{"compound": "YMo2B6", "space_group": "P6/mmm", "method": "r2SCAN+rVV10", "V/N [Å^3/atom]": 9.6}
{"compound": "Nb3CrC4", "space_group": "Pm-3m", "method": "HSE", "V/N [Å^3/atom]": 10.7}
{"compound": "Nb2NiAl3", "space_group": "P63/mmc", "method": "OFR2", "V/N [Å^3/atom]": 14.6}
{"compound": "Ca2In2S5", "space_group": "P-3m1", "system": "-1.6% biaxial strain in the (0001) plane", "method": "rVV10", "V/N [Å^3/atom]": 25.1}
{"compound": "Mg2TiO4 (dimagnesium titanate)", "space_group": "C2/m", "method": "optB88-vdW", "V/N [Å^3/atom]": 11.8}
{"compound": "WSnO4", "space_group": "Cmmm", "method": "GGA-PBEsol", "V/N [Å^3/atom]": 11.9, "experiment": "WSnO4 (Pnna): volume = 13.65 Å³/atom (diffraction)"}
{"compound": "AgAuCuVTe4", "space_group": "P222", "method": "GGA-PBEsol", "V/N [Å^3/atom]": 27.9}
{"compound": "In5P2As3", "space_group": "Cm", "method": "HSE", "V/N [Å^3/atom]": 27.3}